formula; symmetry; case; functional; V/N [Å³ per atom]; experiment
alpha-Si3N4; P31c, #159; -1.2% biaxial strain in the (0001) plane; SevenNet-0+D3(BJ) (machine-learned potential); 10.3; unstrained Si3N4 (P31c): volume = 10.49 Å³/atom (diffraction)
cementite-type Co3C; -; -; DFT-r2SCAN; 9.0; -
InGaNSb; R3m; -1% biaxial strain in the (0001) plane; MACE-MPA-0 (machine-learned potential); 22.0; -
LiCd2Ge; F-43m, #216; -; DFT-PBE; 20.0; -